crystal  symmetry  system  method  remark  result  measured
beryllium cadmium zinc sulfide (BeCd2ZnS4)  R3m  -  HSE06  -  calculated direct band gap 2.655 eV  -
Zn3S2Se  P31m  (10-10) face, 17.3-Å-thick slab  r2SCAN+SOC  -  calculated direct band gap 2.542 eV  -
MoNCl3  P-1  sheet, 2 layers  HISS  -  calculated direct band gap 3.273 eV  -
InAl4PSb4  I-4  (100) surface, 9.6 Å film  MGGAC  -  calculated direct band gap 0.975 eV  -
mercury zinc sulfide (HgZnS2)  Pmc21  (010) face, 20.7-Å-thick slab  PBEsol  -  calculated direct band gap 0.851 eV  -
lithium calcium iodide (Li2CaI4)  C2/m  (110) face, 8.6-Å-thick slab  HSE06  -  calculated direct band gap 4.935 eV  -
ScAsSe  Pnma  (001) surface, 18.1 Å film  r2SCAN  -  calculated direct band gap 0.772 eV  -
cesium silver vanadium sulfide (Cs2AgVS4)  Fddd  (010) face, 10.5-Å-thick slab  HSE06  -  calculated direct band gap 1.813 eV  -
Ti2HfSiC4  P3m1  (11-20) face, 6.7-Å-thick slab  HISS  -  calculated direct band gap 1.852 eV  -
Ga3Al2P5  C2  (100) surface, 12.9 Å film  HSE06  -  calculated direct band gap 1.996 eV  -
Pt2ZrS2Se4  Cm  ultrathin sheet, 4L  HSE06+D3  -  calculated direct band gap 1.601 eV  -
barium strontium chloride (BaSrCl4)  R-3m  -  PBEsol+D3(BJ)  -  calculated direct band gap 5.380 eV  -
Ge4Si  C2/m  -  HSE06@PBE  -  calculated direct band gap 1.307 eV  Si0.2Ge0.8 (hexagonal (lonsdaleite, 2H) random alloy, P63/mmc): band gap 0.57 eV (nanostructure, 4 K, photoluminescence)
3R-Lu2CCl2  -  ultrathin sheet, 1 ML  HSE06+D3  -  calculated direct band gap 1.934 eV; hole effective mass m_h* harmonically averaged over directions 0.720 m₀  -
Ti3Pt2NiSi3  P3m1  (11-20) surface, 8.1 Å film  HSE06  -  calculated direct band gap 0.408 eV  -
Ga3In3SSe5  Cm  -  r2SCAN+D3(BJ)  -  calculated direct band gap 1.149 eV  -
potassium lithium lutetium antimonide (KLi2LuSb2)  P-3m1  (11-20) face, 4.6-Å-thick slab  HSEsol  -  calculated direct band gap 1.503 eV  -
potassium sodium phosphide (KNa2P)  -  (110) slab, ~8 Å thick, indexed on the ordered crystal's axes  PBEsol+D3(BJ)  doubtful: the gap is so narrow that the bands may be crossed or inverted  calculated direct band gap 0.130 eV  -
SiS  Cmc21  ultrathin sheet, 1 ML  HSE06+D3  -  calculated direct band gap 1.076 eV  -
HfCuNS  R-3m  (11-20) face, 9.0-Å-thick slab  HSE12  -  calculated direct band gap 2.283 eV  -
Rb2PdF6  Fm-3m  -  HSE06  -  calculated direct band gap 4.782 eV  -
barium palladium sulfide (BaPdS2)  -  (110) slab, about 11 Å thick, with strontium in place of the outermost barium  HSE06  -  calculated direct band gap 1.615 eV  -
tantalum vanadium molybdenum oxide (TaVMo2O11)  R3m  ultrathin sheet, 2L  HSE03  -  calculated direct band gap 1.815 eV  -
sodium silver thallium selenide (NaAg2TlSe2)  P-3m1  -  r2SCAN  -  calculated direct band gap 0.271 eV  -
zinc bismuth fluoride (ZnBi2F8)  C2/m  (010) face, 11.0-Å-thick slab  HISS  doubtful: the cell may not be fully relaxed  calculated direct band gap 6.381 eV  -
silver aluminum sulfide (AgAlS2)  Pna21  -  HSE06  -  calculated direct band gap 3.314 eV  AgAlS2 (I-42d): band gap 3.19 eV (the energy of the direct band-edge exciton, at 300 K, by thermoreflectance spectroscopy, on a single crystal)
NaBGeO4  I-4  (100) face, 7.2-Å-thick slab  mBEEF  -  calculated direct band gap 3.288 eV  -
In2Ga3As2Sb3  Imm2  (010) surface, 8.6 Å film  HSE06  -  calculated direct band gap 0.953 eV  -
silver thallium iodide (AgTlI2)  I4/mcm  -  HSE06  -  calculated direct band gap 2.238 eV  -
SrV2O6  C2/m  -  PBEsol  -  calculated direct band gap 2.628 eV  -
thallium oxide (Tl2O)  R-3m  -  LDA  -  calculated direct band gap 0.364 eV  -
CoTeI  C2/m  ultrathin sheet, 1 ML  r2SCAN+rVV10  -  calculated direct band gap 1.162 eV  -